When the (11-20) facet of tungsten triboride (WB3) [#187] is calculated with r2SCAN, the surface energy σ is 3.46 J m-2.
When Na2LiSn3N3 [#157] is calculated with r2SCAN+rVV10, the bulk modulus B_0 is 57 GPa.
When GdVO4 [Ia-3d] is calculated with r2SCAN, the volume per atom is 13.5 Å3/atom. Experimentally, GdVO4 (I41/amd) has a volume of 13.86 Å³/atom (293 K, diffraction).
We ran DD-r2SCANH with spin-orbit coupling on ZnInAl4As5Te [#26] and found that its offset of the lowest direct gap above the band gap computed with DD-r²SCANH is 0.00 eV.
We ran r2SCAN on Mn2Fe3 [C2/c] and found that its equilibrium crystal shape (ECS) elongation is 1.03, its flatness of the crystal's equilibrium form is 1.07, its weighted surface energy of the Wulff shape is 1.92 J m-2, its 5 nm particle formation energy is 0.375 eV/atom and its equilibrium crystal shape (ECS) sphericity Ψ is 0.95.
When ZrTaOs2 [#225] is calculated with r2SCAN, the ρ_calc is 16.29 g/cm^3, the formation energy ΔE_cp relative to the most competing phases is 78 meV atom⁻¹, the cohesion energy is 7.90 eV/atom and the density of states at the Fermi level is 0.77 per eV per atom.
We ran r2SCAN on the (10-13) facet of HfTa2Co2CuInSn2 [#156] (ISPIN = 1) (remark: may be polar) and found that its surface energy σ is 2.14 J m-2.
We ran r2SCAN on the (01-11) facet of NiCuAs2 [#164] (ISPIN = 1) and found that its surface energy σ is 0.83 J m-2.
When Cu2ZnHfS4 [#121] is calculated with HSE06, the volume per atom is 20.2 Å3/atom.
We ran r2SCAN on the (100) surface of Mn2Ni3Ga [C2/m] and found that its work function is 4.67 eV.
We ran r2SCAN on the (001) facet of Pt3AsTe2 [#63] and found that its surface energy σ is 0.27 J m-2.
We ran r2SCAN on AgMoO3 [#216] and found that its formation energy from the elements is -1.48 eV/atom.
We ran r2SCAN on Be3B7N7Te3 [P-3] and found that its formation energy ΔE_cp relative to the most competing phases is 40 meV atom⁻¹.
When Co10Pt20BP4 [P4/m] is calculated with r2SCAN, the largest local moment is 2.34 μB, the saturation magnetization is 0.58 T, the absolute spin polarisation at the Fermi level is 40 % and the E(lowest non-FM order) − E(FM) is 14 meV per magnetic atom.
We ran r2SCAN on Sc2SeS [#160] and found that its ρ_calc is 4.39 g/cm^3, its formation energy ΔE_cp relative to the most competing phases is 39 meV atom⁻¹, its cohesion energy is 5.35 eV/atom and its density of states at the Fermi level is 0.14 per eV per atom.
When PbYIO6 [#163] is calculated with r2SCAN+rVV10, the net spin moment is 0.00 μB/atom.